When MgZrN$_{2}$ (space group I4$_{1}$/amd) is calculated with HSE06 with spin-orbit coupling where it matters, over all directions, the CBM effective mass is 0.29 m₀. When Mg$_{2}$HgZnS$_{4}$ (space group I$\bar{4}$2m) is calculated with r2SCAN, without spin-orbit coupling, over all directions, the CBM effective mass is 0.24 m₀. We ran r2SCAN, without spin-orbit coupling, over all directions on Mg2GeO4 (space group Pnma) and found that its CBM effective mass is 0.40 m₀. We ran r²SCAN on Mg2InPN4 (space group Pmn21) and found that its CBM effective mass is 0.31 m₀. We ran HSE06 with spin-orbit coupling where it matters, over all directions on HoSc(BO3)2 (space group R-3) (remark: without spin-orbit coupling) and found that its CBM effective mass is 1.70 m₀. We ran r2SCAN, without spin-orbit coupling, over all directions on K$_{3}$VSe$_{4}$ (space group I$\bar{4}$2m) and found that its CBM effective mass is 2.96 m₀. When Sr$_{2}$NiUO$_{6}$ (space group P2$_{1}$/c) is calculated with r2SCAN+U+rVV10, without spin-orbit coupling, over all directions (remark: or more), the CBM effective mass is 50.00 m₀. When Sn$_{2}$Ge$_{2}$O$_{7}$ (space group C2) is calculated with HSE06 with spin-orbit coupling where it matters, over all directions, the CBM effective mass is 1.15 m₀. When rubidium silver bismuth chloride (space group Fm$\bar{3}$m) is calculated with r2SCAN, over all directions, the CBM effective mass is 0.40 m₀. When hafnium diselenide (space group P$\bar{3}$m1) is calculated with r2SCAN, without spin-orbit coupling, over all directions, the CBM effective mass is 0.48 m₀. When nordenskiöldine (CaSn(BO$_{3}$)$_{2}$) is calculated with r2SCAN, without spin-orbit coupling, over all directions, the CBM effective mass is 0.71 m₀. We ran HSE06 with spin-orbit coupling where it matters, over all directions on Zn$_{2}$InGaO$_{5}$ (space group P6$_{3}$/mmc) and found that its CBM effective mass is 0.26 m₀. In the lab, it shows an electron mass of 0.2 m_e (Seebeck coefficient against carrier density). We ran r2SCAN+rVV10 on chalcopyrite silver aluminum selenide and found that its CBM effective mass is 0.17 m₀. We ran r2SCAN+rVV10, without spin-orbit coupling, over all directions on Sr$_{2}$SiS$_{4}$ (space group P2$_{1}$/m) and found that its CBM effective mass is 0.93 m₀. We ran r2SCAN+rVV10 on CsHg(NO$_{3}$)Br$_{2}$ (space group P6$_{3}$/mmc) and found that its CBM effective mass is 1.16 m₀. When β-HfMo2O8 (space group C2/c) is calculated with HSE06 with spin-orbit coupling where it matters, over all directions, the CBM effective mass is 1.59 m₀. When ilmenite-type MgGeO3 (space group R-3) is calculated with HSE06 with spin-orbit coupling where it matters, over all directions, the CBM effective mass is 0.36 m₀. We ran r2SCAN+rVV10 on tristrontium aluminate (space group I4/mmm) and found that its CBM effective mass is 0.72 m₀. When SmNbO4 (space group C2/c) is calculated with r2SCAN+rVV10, without spin-orbit coupling, over all directions, the CBM effective mass is 1.48 m₀. When wurtzite silicon carbide is calculated with r2SCAN, without spin-orbit coupling, over all directions, the CBM effective mass is 0.36 m₀. Measurements on SiC (phase not stated) find an electron mass of 0.6 m_e. When CaLaMgTaO6 (space group Pc) is calculated with r2SCAN+rVV10, without spin-orbit coupling, over all directions, the CBM effective mass is 2.52 m₀. We ran r2SCAN+rVV10 on LaAsO$_{3}$ (space group P2$_{1}$/c) and found that its CBM effective mass is 2.06 m₀. We ran HSE06 with spin-orbit coupling where it matters, over all directions on HgSiN2 (space group Pna21) and found that its CBM effective mass is 0.33 m₀.